Calculated properties

## Ir₄In₄AlB in C2/m, No. 12
BEEF-vdW results
density of states N(E) averaged over approximately EF ± 0.2 eV: 0.362 states/eV per atom

## AlB in R-3m
DFT-PBEsol results
ρ(300 K): 4.1 μΩ-cm

## K₃AuSe₂ in R-3c, No. 167
DFT-r2SCAN results
computed bandgap: 2.53 eV

## BaZn₄GeSi₂ in P4/mmm, No. 123
DFT-PBEsol results
ρ(300 K): 29.8 μΩ-cm

## Cs₃KRb₂Au₃Cl₃ in Cm, No. 8
DFT-r2SCAN results
remark: doubtful
directional harmonic mean hole mass ⟨1/mh*⟩⁻¹: 3.459 m_0

## PbCdSnS₃ in P3m1, No. 156, -1.5% (0001) biaxial strain
DFT-PBEsol results
volume per atom: 22.7 A^3/atom

## TaMnRu2 in P4/mmm
AM05 results
magnetization M: 0.96 μB/atom

## ordered Cd₀.₄Zn₀.₆S₀.₆Se₀.₄ in Imm2, No. 44, +2% (010) biaxial strain
DFT-r2SCAN results
frequency of the lowest Γ-point optical mode (negative values denote imaginary frequencies): 43.43 cm⁻¹
ε∞ (isotropic average): 5.934
mean long-wavelength refractive index: 2.436

## CdHgZn3S3Te2 in Cm
r²SCANh results
computed lowest direct band-gap energy E_dir: 1.328 eV

## zircon-type LuVO4 in I41/amd, +2.4% uniaxial strain along [001]
DFT-r2SCAN results
computed bandgap: 3.26 eV
observed: unstrained LuVO4 (I41/amd): band gap 3.8 eV (single crystal)

## In3Ga3P4As2 in P3m1
DFT-r2SCAN results
average electron effective mass: 0.19 m_0

## beta-TeO₃, +1.2% (0001) biaxial strain
DFT-r2SCAN results
unit-cell edge length a: 4.995 Å
c-axis length: 12.96 Å
D_calc: 6.245 g/cm³
average nearest-neighbor distance: 1.916 Å
minimum distance from Te to its nearest neighbors: 1.916 Å
maximum first-shell Te–neighbour separation r_max: 1.916 Å
observed: unstrained TeO3 (R-3c): a = 4.896, c = 13.022 Å (diffraction), density 5.07 g/cm³

## MgCd₂ZnSO₃ in Pm, No. 6, +0.8% [010] uniaxial strain
SevenNet-0 (machine-learned potential) results
frequency of the lowest Γ-point optical mode (negative values denote imaginary frequencies): 59.73 cm⁻¹

## Co2B in I4/mcm
DFT-r2SCAN results
density of states N(E) averaged over approximately EF ± 0.4 eV: 0.647 states/eV per atom
DOS spin polarization near EF: -60.08 %
maximum phonon frequency at Γ (simulation cell): 529.3 cm⁻¹
maximum atom-resolved spin moment: 1.437 Bohr magnetons
observed: ordered moment 0.764 μB (for Co, saturation magnetization)

## TlMnF₆ in R-3, No. 148
PET-OMat-S (machine-learned potential) results
remark: without LO-TO splitting
highest-frequency Γ mode without LO–TO splitting: 486 cm⁻¹

## Nb₂TiSiC₄ in P3m1, No. 156, +4.5% [1-100]/[0001] shear strain
DFT-r2SCAN results
density of states N(E) averaged over approximately EF ± 0.2 eV: 0.420 states/eV per atom
energy relative to the unstrained structure: 4.954 meV/atom
shearing stress: 2.846 GPa

## Pt3ZnGa2 in P4/mmm
DFT (LDA) results
remark: doubtful: it includes the strain energy of another functional's geometry
formation energy per atom: -0.53 eV/atom

## corundum-type V2O3 in R-3c
DFT (LDA) results
density of states N(E) averaged over approximately EF ± 0.2 eV: 0.716 states/eV per atom
DOS spin polarization near EF: 56.32 %
maximum atom-resolved spin moment: 1.288 Bohr magnetons
observed: ordered moment 1.2 μB (for V)

## TiMo5 in P4/mmm
DFT-HSE06 results
computed bandgap: 0.00 eV

## K2CdSnS4 in I-42m, at 4.5 GPa
DFT-r2SCAN results
ΔV/V0: -11.85 %

## Ni₂Pd₇ in Fmmm, No. 69
DFT-r2SCAN results
D_calc: 11.27 g/cm³
average nearest-neighbor distance: 2.632 Å
unit-cell edge length a: 3.862 Å
c-axis length: 11.64 Å
mean bond length at the Ni site for 12-fold coordination: 2.674 Å

## LaScNi₂Al₄ in Amm2, No. 38
HISS+SOC results
density of states N(E) averaged over approximately EF ± 0.2 eV: 0.448 states/eV per atom

## Ir₂Cu₂Ni in C2/m, No. 12
PET-OMat-S (machine-learned potential) results
formation energy per atom: 0.09 eV/atom

## BaSn2 in P-3m1
HSE12s results
computed bandgap: 0.00 eV

## InNi₂Si₂ in I4/mmm, No. 139, lattice fixed to that of MgNi₂Si₂
DFT (LDA) results
computed bandgap: 0.00 eV

## KBaP in F-43m, No. 216
DFT-r2SCAN results
remark: doubtful
directional harmonic mean hole mass ⟨1/mh*⟩⁻¹: 1.333 m_0

## WAs2 in C2/m, +1% biaxial strain in the (001) plane
DFT-r2SCAN results
frequency of the lowest Γ-point optical mode (negative values denote imaginary frequencies): 116.4 cm⁻¹

## GaAl₄As₄Bi in I-4m2, No. 119
M08-SO results
computed lowest direct band-gap energy E_dir: 2.935 eV

## ordered Ga₀.₂₅Sc₀.₂₅In₀.₅N in Cm, No. 8, +2% (100) biaxial strain
LAK results
computed bandgap: 1.73 eV

## LaPrSc₂Pt₄Zn₂ in C222, No. 21
DFT-r2SCAN results
magnetization M: 0.24 μB/atom

## NaGaSSe in I2₁2₁2₁, No. 24
DFT-PBEsol results
remark: without LO-TO splitting
highest-frequency Γ mode without LO–TO splitting: 356 cm⁻¹

## TaNbAu₃ in Cmcm, No. 63
HSE12s results
computed bandgap: 0.00 eV